Simulation summary

wurtz-stannite Li2CdGeO4; r²SCAN; volume per atom 11.7 Å3/atom [experimental value: volume = 11.65 Å³/atom (diffraction)]
Zn2SnSiAs4 (I-42m), (001) face; r2SCAN+rVV10; E_vac − E_VBM 4.70 eV
Ba2Ca2Cu2Ga2O6SeS (Pmma); HSE06+D3; theoretical Eg (with SOC) 2.17 eV; density 6.00 g/cm^3; energy above the convex hull of competing phases 37 meV atom⁻¹
ScNiGa2 (Cmcm), (010) face; r²SCAN; molecular CH4 adsorption energy (DFT, r2SCAN) -0.27 eV
Ti4MoB2HTe (I4/mcm); r2SCAN, for its lowest face; E_surf 1.09 J m-2; electron work function 3.77 eV
Ca11ThC24 (C2/m); r2SCANh; net magnetic moment μ 0.00 μ_B/atom
ThCu2As2 (Pnma), slab: large; RPBE (remark: −0.61 eV on another face); DFT-RPBE CO adsorption energy -1.56 eV
Y2ZnSe4 (Fd-3m); G0W0 with spin-orbit coupling; theoretical energy gap 1.47 eV